{"compound": "BiGaSn", "space_group": "I4mm", "method": "HISS+SOC", "calculated electronic band gap [eV]": 0.0}
{"compound": "AlMg2Rh2", "space_group": "P4/mbm", "system": "(100) face, 6.3 Å thick layer", "method": "DFT-LDA", "density of states within about 0.2 eV of the Fermi energy [states/eV per atom]": 0.476}
{"compound": "Cu3PS2Se2", "space_group": "Pmn21", "method": "vdW-DF-C09", "calculated max. energy gap near E_F [eV]": 0.687, "calculated energy gap between occupied and unoccupied states [eV]": 0.687}
{"compound": "Ba2S", "space_group": "P4/nmm", "system": "neutral S interstitial, 24-atom cell, Ba-rich", "method": "MACE-MPA-0 (machine-learned potential)", "energy of formation [eV]": -0.2}
{"compound": "CaIrZn2", "space_group": "Cmcm", "method": "r²SCAN+SOC", "ΔE_f [eV per atom]": -0.4}
{"compound": "NbS6Se2W3", "space_group": "Imm2", "system": "molybdenum atom occupying a tungsten lattice site (MoW) (next to 6 S), 1 out of 6", "method": "r²SCAN+D3(BJ)", "unit-cell edge length a [angstrom]": 3.247, "length of lattice vector b [angstrom]": 24.83, "cell length c [angstrom]": 5.621, "average distance from the impurity site to the 6 nearest atoms [angstrom]": 2.417, "relative change in volume per atom [%]": -0.080}
{"compound": "LaCrF6", "space_group": "Fm-3m", "system": "(001) surface, 8.4 Å film", "method": "GGA-PBEsol", "ionisation energy [eV]": 5.9}
{"compound": "Ni3Cu", "space_group": "P4/mmm", "system": "(110) surface, 7.0 Å film", "method": "GGA-PBEsol", "work function [eV]": 5.0}
{"compound": "CdS2Zn", "space_group": "P-4m2", "system": "neutral oxygen interstitial (O_i), 32-atom cell, chemical potentials of the pure elements", "method": "MACE-MPA-0 (machine-learned potential)", "energy of formation [eV]": 0.0}
{"compound": "Br6KNaTe", "space_group": "P312", "method": "PET-OMat-S (machine-learned potential)", "lowest optical phonon frequency at Γ (imaginary shown as negative) [1/cm]": 16.15}
{"compound": "BPt2", "space_group": "Pnnm", "system": "(010) face, 8.4 Å thick layer", "method": "GGA-PBEsol", "calculated electronic band gap [eV]": 0.0}
{"compound": "Al2N2Ti3V", "space_group": "P3m1", "system": "(11-20) face, 5.9 Å thick layer", "method": "PET-MAD-S 1.6 (machine-learned potential)", "surface formation energy [J/m2]": 2.4}
{"compound": "Co3Mn2Ta", "space_group": "Cmmm", "method": "PBEsol+SOC", "density of states within about 0.4 eV of the Fermi energy [states/eV per atom]": 0.641, "maximum local spin moment [Bohr magnetons]": 3.179, "maximum absolute local orbital moment [Bohr magnetons]": 0.060}
{"compound": "Sr2Cu2ZnO2Se2", "space_group": "I4/mmm", "system": "As substituting for Se, 10% As", "method": "HSE", "calculated max. energy gap near E_F [eV]": 1.759, "calculated energy gap between occupied and unoccupied states [eV]": 0.000, "measured": "undoped Sr2Cu2ZnO2Se2 (I4/mmm): band gap = 2.16 eV (powder, diffuse reflectance)"}
{"compound": "ilmenite CdO3Sn", "system": "iridium atom occupying a cadmium lattice site (IrCd), 1 out of 8", "method": "HSE", "remark": "doubtful: it includes the strain energy of another functional's geometry", "substitution energy [eV]": 3.7}
{"compound": "AgAuMg2", "system": "(110)-oriented slab, about 9 Å thick, with copper in place of the outermost silver", "method": "GGA-PBEsol", "⟨d_NN⟩ [angstrom]": 2.728, "thickness d from the bottommost to the topmost atom [angstrom]": 7.013, "nearest-neighbour distance from a substitution site to the rest of the slab [angstrom]": 2.636}
{"compound": "CoNiSi2Zr2", "space_group": "Pmc21", "method": "PET-OMat-S (machine-learned potential)", "ΔE_f [eV per atom]": -0.9}
{"compound": "GaPRb", "space_group": "C2/m", "system": "(010) face, 7.9 Å thick layer", "method": "HSE", "calculated minimum direct band gap [eV]": 1.258}
{"compound": "Cr2In4S7Se", "space_group": "Cm", "method": "r²SCAN", "density of states within about 0.4 eV of the Fermi energy [states/eV per atom]": 0.300, "spin polarisation of the electronic states near the Fermi level [%]": 43.07, "maximum local spin moment [Bohr magnetons]": 3.392, "ΔH_mix relative to CrIn2Se4 (Imma) and CrIn2S4 (Imma) [meV/atom]": 2.653}
{"compound": "GeHfMo", "space_group": "Pnma", "method": "r²SCAN+D3(BJ)", "ΔE_f [eV per atom]": -0.6}
{"compound": "stibnite S3Sb2", "system": "germanium atom occupying a sulfur lattice site (GeS) (2-fold site), 1 out of 24", "method": "HISS", "calculated max. energy gap near E_F [eV]": 1.485, "calculated energy gap between occupied and unoccupied states [eV]": 1.485, "measured": "undoped S3Sb2 (Pnma): band gap = 1.78 eV (direct)"}
{"compound": "NiPd5", "space_group": "P4/mmm", "system": "(110) face, 7.7 Å thick layer", "method": "DFT-LDA", "remark": "doubtful: it includes the strain energy of another functional's geometry", "surface formation energy [J/m2]": 2.3}
{"compound": "Al3Ga4P7", "space_group": "Imm2", "system": "neutral phosphorus-on-aluminum antisite defect (PAl) (site 1 of 2), 28-atom cell, chemical potentials of the pure elements", "method": "SevenNet-0 (machine-learned potential)", "energy of formation [eV]": 1.8}
{"compound": "CaRhSi", "space_group": "P4/nmm", "method": "MACE-MPA-0 (machine-learned potential)", "polycrystalline shear modulus in the Voigt-Reuss-Hill approximation [GPa]": 41.15, "Hill-averaged Young's modulus [GPa]": 104.7, "elastic modulus C11 [GPa]": 149.2, "elastic modulus C12 [GPa]": 56.08, "elastic modulus C13 [GPa]": 53.15, "elastic modulus C33 [GPa]": 88.61}
{"compound": "Pt4In", "space_group": "Imma", "system": "(001) surface, 13.9 Å film", "method": "HISS", "calculated electronic band gap [eV]": 0.0}
{"compound": "As2Ba2Ca2O", "space_group": "I4/mmm", "system": "neutral missing calcium atom (VCa), 35-atom supercell", "method": "HSE", "calculated max. energy gap near E_F [eV]": 1.165, "calculated energy gap between occupied and unoccupied states [eV]": 0.000}
{"compound": "LiCd2GaSe2S2", "space_group": "Fmm2", "method": "HSE", "remark": "doubtful: it includes the strain energy of another functional's geometry", "ΔH_mix relative to LiCd2GaS4 (I-42m) and LiCd2GaSe4 (I-42m) [meV/atom]": 6.068}
{"compound": "ScSe2", "space_group": "P-1", "system": "sheet, 2 layers", "method": "SCAN+rVV10", "E_vac − E_CBM [eV]": 4.6}
{"compound": "GaS4Se2Ta4Te2", "space_group": "Imm2", "method": "r²SCAN", "remark": "doubtful: the cell and its end members may not have kept one structure", "ΔH_mix relative to Ta4GaTe4S4 (F-43m) and Ta4GaSe4S4 (F-43m) [meV/atom]": 4.987}
{"compound": "NbPt2Ru", "space_group": "P4/mmm", "system": "neutral hydrogen interstitial (H_i), 32-atom supercell", "method": "r²SCAN", "max. displacement of host atoms [angstrom]": 0.114}
{"compound": "Fe8Ga", "space_group": "Immm", "method": "HISS", "net magnetization [μB per atom]": 2.5}
{"compound": "SSeSn", "space_group": "P2/m", "system": "2D form, N = 2 layers", "method": "HSEsol", "calculated minimum direct band gap [eV]": 1.682}